Computed values

When beta-FeB (space group Pnma) is calculated with r²SCAN, at 300 K with vibrations, the V(300 K) from r2SCAN with phonon contributions is 8.23 Å3/atom. Measurements on it find a volume of 8.23 Å³/atom (300 K, diffraction).

We ran r²SCAN, at 300 K with vibrations on Mg2SiO4 (space group P-3m1) and found that its V(300 K) from r2SCAN with phonon contributions is 10.58 Å3/atom. Experimentally, Mg2SiO4 (Pnma) has a volume of 10.37 Å³/atom (diffraction).

We ran r²SCAN, at 300 K with vibrations on tetragonal Hf2Rh5PtB (space group I4mm, no. 107) and found that its V(300 K) from r2SCAN with phonon contributions is 14.45 Å3/atom.

We ran r²SCAN, at 300 K with vibrations on delafossite CuScO2 (space group R-3m, no. 166) and found that its V(300 K) from r2SCAN with phonon contributions is 12.80 Å3/atom. Experiment gives it a volume of 12.75 Å³/atom (diffraction).

When cubic RaInO3 (space group Pm-3m, no. 221) is calculated with r²SCAN, at 300 K with vibrations, the V(300 K) from r2SCAN with phonon contributions is 15.90 Å3/atom.

When B20 RuSi is calculated with r²SCAN, at 300 K with vibrations, the V(300 K) from r2SCAN with phonon contributions is 13.10 Å3/atom.

We ran r²SCAN, at 300 K with vibrations on ZrMo2N4 (space group Cc) and found that its V(300 K) from r2SCAN with phonon contributions is 11.48 Å3/atom.

When cubic Sr6Mg23Bi (space group Fm-3m, no. 225) is calculated with r²SCAN, at 300 K with vibrations, the V(300 K) from r2SCAN with phonon contributions is 28.96 Å3/atom.

We ran r²SCAN, at 300 K with vibrations on hexagonal ScHfInN (space group P-6m2, no. 187) and found that its V(300 K) from r2SCAN with phonon contributions is 17.07 Å3/atom.

We ran r²SCAN, at 300 K with vibrations on FeAl4N5 (space group I-4) and found that its V(300 K) from r2SCAN with phonon contributions is 10.76 Å3/atom.

When orthorhombic BeSiO3 (space group Ibam, no. 72) is calculated with r²SCAN, at 300 K with vibrations, the V(300 K) from r2SCAN with phonon contributions is 10.65 Å3/atom.

We ran r²SCAN, at 300 K with vibrations on cubic Al16Sb15Te (space group I-43m, no. 217) and found that its V(300 K) from r2SCAN with phonon contributions is 29.68 Å3/atom.

When AlAs is calculated with r²SCAN, at 300 K with vibrations, the V(300 K) from r2SCAN with phonon contributions is 23.03 Å3/atom. Experimentally, it has a volume of 22.67 Å³/atom (diffraction).

We ran r²SCAN, at 300 K with vibrations on Nd4Zn12PbSnGe4 (space group Pm) and found that its V(300 K) from r2SCAN with phonon contributions is 20.00 Å3/atom.

When GdAlO3 perovskite (space group Pnma) is calculated with r²SCAN, at 300 K with vibrations, the V(300 K) from r2SCAN with phonon contributions is 10.48 Å3/atom. In the lab, it shows a volume of 10.38 Å³/atom (295 K, diffraction).

When NdAg2Ge2 (space group I4/mmm) is calculated with r²SCAN, at 300 K with vibrations, the V(300 K) from r2SCAN with phonon contributions is 20.61 Å3/atom.

We ran r²SCAN, at 300 K with vibrations on hexagonal PdPo (space group P63/mmc, no. 194) and found that its V(300 K) from r2SCAN with phonon contributions is 23.80 Å3/atom.

When trigonal AgScTe2 (space group P-3m1, no. 164) is calculated with r²SCAN+rVV10, at 300 K with vibrations, the V(300 K) from r2SCAN with phonon contributions is 26.46 Å3/atom.

We ran r²SCAN, at 300 K with vibrations on Mg4CdS5 (space group R-3m) and found that its V(300 K) from r2SCAN with phonon contributions is 18.49 Å3/atom.

When thortveitite-type Y2Si2O7 is calculated with r²SCAN, at 300 K with vibrations, the V(300 K) from r2SCAN with phonon contributions is 13.11 Å3/atom. Measurements on it find a volume of 12.91 Å³/atom (100 K, diffraction).

When orthorhombic CaPd3O6 (space group Cmmm, no. 65) is calculated with r²SCAN, at 300 K with vibrations, the V(300 K) from r2SCAN with phonon contributions is 11.75 Å3/atom.

We ran r²SCAN, at 300 K with vibrations on monoclinic Sc2InS4 (space group C2/m, no. 12) and found that its V(300 K) from r2SCAN with phonon contributions is 23.60 Å3/atom.

We ran r²SCAN, at 300 K with vibrations on orthorhombic MgCo2O4 (space group Pnma, no. 62) and found that its V(300 K) from r2SCAN with phonon contributions is 8.57 Å3/atom.

When CaB2O4-I is calculated with r²SCAN, at 300 K with vibrations, the V(300 K) from r2SCAN with phonon contributions is 11.15 Å3/atom. Measurements on it find a volume of 10.98 Å³/atom (diffraction).

When orthorhombic NiZn2 (space group Immm, no. 71) is calculated with r²SCAN, at 300 K with vibrations, the V(300 K) from r2SCAN with phonon contributions is 12.46 Å3/atom.

We ran r²SCAN+rVV10, at 300 K with vibrations on cubic NiSeS (space group F-43m, no. 216) and found that its V(300 K) from r2SCAN with phonon contributions is 18.37 Å3/atom.

When calcite-type AlBO3 is calculated with r²SCAN, at 300 K with vibrations, the V(300 K) from r2SCAN with phonon contributions is 8.01 Å3/atom. In the lab, it shows a volume of 7.91 Å³/atom (diffraction).

When trigonal LaSbSiO6 (space group P312, no. 149) is calculated with r²SCAN, at 300 K with vibrations, the V(300 K) from r2SCAN with phonon contributions is 12.74 Å3/atom.

We ran r²SCAN, at 300 K with vibrations on cubic MgCr2O4 (space group Fd-3m, no. 227) and found that its V(300 K) from r2SCAN with phonon contributions is 10.43 Å3/atom. Experiment gives it a volume of 10.33 Å³/atom (diffraction).

When CuB2O4 (space group I-42d) is calculated with r²SCAN, at 300 K with vibrations, the V(300 K) from r2SCAN with phonon contributions is 8.94 Å3/atom. When it is measured, the volume is 8.90 Å³/atom (diffraction).

We ran r²SCAN, at 300 K with vibrations on monoclinic PtHfO4 (space group P2/c, no. 13) and found that its V(300 K) from r2SCAN with phonon contributions is 11.69 Å3/atom.

We ran r²SCAN, at 300 K with vibrations on hexagonal Hf2Ti2Al3 (space group P6/mmm, no. 191) and found that its V(300 K) from r2SCAN with phonon contributions is 17.72 Å3/atom.